compound & symmetry & system & theory & result & experimental value \\
\hline
ordered Mg$_{0.5}$Hg$_{0.5}$Cl$_{2}$ & P$\bar{4}$m2 & P = 2 GPa & PBE+D3(BJ) & crystal density 4.381 g/cm³; average nearest-neighbour interatomic distance 2.456 Å; distance from magnesium to the closest atom in its first coordination shell 2.392 Å; d$_{max}$ from Mg to its first coordination shell 2.392 Å; volume change -14.44 % & - \\
Sb & P4/mmm & - & PBEsol & crystal density 7.055 g/cm³; average nearest-neighbour interatomic distance 3.046 Å; a 3.067 Å; c-axis lattice parameter 3.046 Å; mean Sb-site bond distance (CN = 6) 3.060 Å & Sb (R-3m): density 6.62 g/cm³ (as-cast) \\
wurtzite GaP & P63mc & - & PBE & crystal density 4.012 g/cm³; average nearest-neighbour interatomic distance 2.381 Å; a 3.880 Å; c-axis lattice parameter 6.393 Å; mean Ga-site bond distance (CN = 4) 2.383 Å & GaP (P63mc): a = 3.839, c = 6.34 Å (nanostructure, powder X-ray diffraction); GaP (cubic -43m, F-43m): density 4130 kg/m³ \\
ZnO & P63/mmc & - & PBE+D3(BJ) & crystal density 4.834 g/cm³; average nearest-neighbour interatomic distance 1.888 Å; a 3.269 Å; min. NN distance for Zn 1.888 Å & ZnO (phase not stated): density 5.68 g/cm³ (single crystal, hexagonal, class 6mm) \\
Sr$_{2}$PH & P4/mmm & - & PBE & crystal density 3.415 g/cm³; average nearest-neighbour interatomic distance 2.684 Å; a 5.017 Å; c-axis lattice parameter 4.003 Å; mean P-site bond distance (CN = 8) 3.209 Å & - \\
Hf$_{3}$Mo$_{3}$CN$_{5}$ & P2/m & - & PBEsol & crystal density 11.64 g/cm³; average nearest-neighbour interatomic distance 2.142 Å; a 5.386 Å; b 3.123 Å; c-axis lattice parameter 7.682 Å; conventional unit cell angle β 91.04 degrees & - \\
PtNi3Si4 & Cmmm & - & PBEsol & crystal density 8.488 g/cm³; average nearest-neighbour interatomic distance 2.454 Å; a 5.444 Å; b 10.79 Å; c-axis lattice parameter 3.222 Å; mean Si-site bond distance (CN = 14) 2.666 Å & - \\
ordered Cd$_{0.8}$Hg$_{0.2}$Se & Cm & - & PBEsol & crystal density 6.113 g/cm³; average nearest-neighbour interatomic distance 2.639 Å; a 14.30 Å; b 4.320 Å; c-axis lattice parameter 10.56 Å; conventional unit cell angle β 119.6 degrees & - \\
Hf$_{2}$Si$_{3}$C$_{3}$Sn$_{2}$ & R3m & - & LDA & crystal density 7.553 g/cm³; average nearest-neighbour interatomic distance 2.162 Å; a 3.162 Å; c-axis lattice parameter 54.45 Å; average Hf-site bond length (first coordination sphere) 2.978 Å & - \\
Mg$_{3}$P$_{2}$ & Pn$\bar{3}$m & - & r2SCAN & crystal density 2.093 g/cm³; average nearest-neighbour interatomic distance 2.590 Å; a 5.982 Å; mean Mg-site bond distance (CN = 4) 2.590 Å & a = 5.92 Å (diffraction); Mg3P2 (Ia-3): density 2.055 g/cm³ \\
SrPbTi$_{2}$O$_{6}$ & I4mm & - & PBEsol & crystal density 6.666 g/cm³; average nearest-neighbour interatomic distance 2.037 Å; a 5.513 Å; c-axis lattice parameter 7.975 Å; mean Pb-site bond distance (CN = 12) 2.788 Å & - \\
Pb2NbZrO6 & Fm-3m & - & r2SCAN & crystal density 8.307 g/cm³; average nearest-neighbour interatomic distance 2.199 Å; a 8.220 Å; mean Nb-site bond distance (CN = 6) 2.012 Å & - \\
HfTaNb2N4 & P-6m2 & P-6m2 order with 20% unlike pairs & PBE & crystal density 11.38 g/cm³; average nearest-neighbour interatomic distance 2.217 Å; a 3.015 Å; c-axis lattice parameter 22.30 Å & - \\
PbBi$_{2}$Te$_{4}$ & I$\bar{4}$m2 & - & PBEsol & crystal density 7.695 g/cm³; average nearest-neighbour interatomic distance 3.102 Å; a 6.263 Å; c-axis lattice parameter 12.50 Å; mean Pb-site bond distance (CN = 6) 3.146 Å & PbBi2Te4 (trigonal, R-3m): density 7.93 g/cm³ (X-ray density) \\
Pb$_{3}$Zr$_{2}$O$_{7}$ & I4/mmm & - & PBEsol & crystal density 8.481 g/cm³; average nearest-neighbour interatomic distance 2.189 Å; a 4.140 Å; c-axis lattice parameter 20.93 Å; average Pb-site bond length (first coordination sphere) 2.855 Å & - \\
Mo2TiS5Se & P3m1 & - & PBE+D3(BJ) & crystal density 4.991 g/cm³; average nearest-neighbour interatomic distance 2.420 Å; a 3.221 Å; c-axis lattice parameter 17.74 Å; mean Ti-site bond distance (CN = 6) 2.406 Å & - \\
NbCrN$_{2}$ & P3m1 & - & PBE & crystal density 6.071 g/cm³; average nearest-neighbour interatomic distance 1.931 Å; a 3.159 Å; c-axis lattice parameter 5.473 Å; mean Cr-site bond distance (CN = 4) 1.892 Å & - \\
Sc$_{2}$GaAlO$_{6}$ & R3 & - & PBE & crystal density 4.446 g/cm³; average nearest-neighbour interatomic distance 1.955 Å; a 5.171 Å; c-axis lattice parameter 13.68 Å; mean Ga-site bond distance (CN = 3) 1.954 Å & - \\
RuPd & P4/mmm & - & PBE & crystal density 11.89 g/cm³; average nearest-neighbour interatomic distance 2.708 Å; a 2.708 Å; c-axis lattice parameter 3.951 Å; mean Ru-site bond distance (CN = 12) 2.737 Å & - \\
Ir$_{2}$PtNi & Pmmm & - & r2SCAN & crystal density 19.33 g/cm³; average nearest-neighbour interatomic distance 2.623 Å; a 2.719 Å; b 3.723 Å; c-axis lattice parameter 5.415 Å; mean Ir-site bond distance (CN = 12) 2.687 Å & - \\
MgLu$_{2}$C$_{2}$ & P$\bar{3}$m1 & - & PBE & crystal density 8.632 g/cm³; average nearest-neighbour interatomic distance 2.459 Å; a 4.141 Å; c-axis lattice parameter 5.160 Å; mean Lu-site bond distance (CN = 4) 2.437 Å & - \\
La$_{3}$LuO$_{6}$ & Pm & - & r2SCAN & crystal density 7.337 g/cm³; average nearest-neighbour interatomic distance 2.314 Å; a 6.039 Å; b 3.901 Å; c-axis lattice parameter 6.607 Å; conventional unit cell angle β 91.16 degrees & - \\
BaSrZrTiO6 & Pmm2 & - & PBEsol & crystal density 5.697 g/cm³; average nearest-neighbour interatomic distance 2.105 Å; a 5.686 Å; b 5.695 Å; c-axis lattice parameter 4.141 Å; mean Zr-site bond distance (CN = 6) 2.077 Å & - \\
YSc$_{4}$AlN$_{6}$ & Cm & - & r2SCAN & crystal density 4.533 g/cm³; average nearest-neighbour interatomic distance 2.189 Å; a 10.08 Å; b 4.559 Å; c-axis lattice parameter 6.379 Å; conventional unit cell angle β 108.3 degrees & - \\